Simulation summary

| Formula | Space group | Case | Functional | Result | experiment |
|---|---|---|---|---|---|
| NbTaK$_2$O$_6$ | P4/mmm | - | r²SCAN | formation enthalpy -2.85 eV atom⁻¹ | - |
| MnWO4 | P2/c | spins alternating (100) planes | PBEsol | largest local spin magnetic moment μ$_{spin}$ 4.230 Bohr magnetons; ΔE vs. FM start -59.73 meV per Mn atom | MnWO4 (wolframite, monoclinic P2/c): ordered moment 4.5 μB (for Mn, 9 K, neutron diffraction) |
| InHF$_2$ | P4/mmm | +1.5% (001) biaxial strain | PBE | theoretical minimum direct band gap 1.930 eV | - |
| LiIO3 | P63 | +1% biaxial strain in the (0001) plane | MACE-MPA-0+D3(BJ) (machine-learned potential) | elastic strain energy 1.005 meV/atom; average of the two in-plane principal stresses (tension taken as positive) 1.216 GPa | - |
| hexagonal gallium mononitride | - | - | WC | theoretical band gap 1.87 eV | band gap 3.51 eV (wurtzite, 2 K) |
| Zn$_2$GeSiN$_4$ | Pc | -1.5% (010) biaxial strain | revPBE+D3(BJ) | m$_e$* 0.28 mₑ | - |
| CaTiO3 | P4mm | - | GW (G0W0@LDA) | theoretical band gap 4.16 eV | CaTiO3 (orthorhombic, Pnma): band gap 3.6 eV |
| Al$_{11}$Ga | Amm2 | - | PET-MAD-S 1.6 (machine-learned potential) | bulk modulus B$_0$ 82 GPa | - |
| ordered AlP$_{0.875}$As$_{0.125}$ | Pmm2 | -1% [010] uniaxial strain | PBE0@PBE | theoretical band gap 2.81 eV | - |
| ScGe2SbTe5 | P3m1 | -0.75% biaxial strain in the (0001) plane | GLLB-SC | direction-averaged hole mass m$_h$ (harmonic mean) 0.131 mₑ | - |
| Co$_3$Mn | P$\bar{6}$m2 | - | PBE | formation enthalpy 0.06 eV atom⁻¹ | - |
| ZrBr$_2$ (zirconium(II) bromide) | - | free-standing 2D crystal | r²SCAN | direction-averaged hole mass m$_h$ (harmonic mean) 1.043 mₑ | - |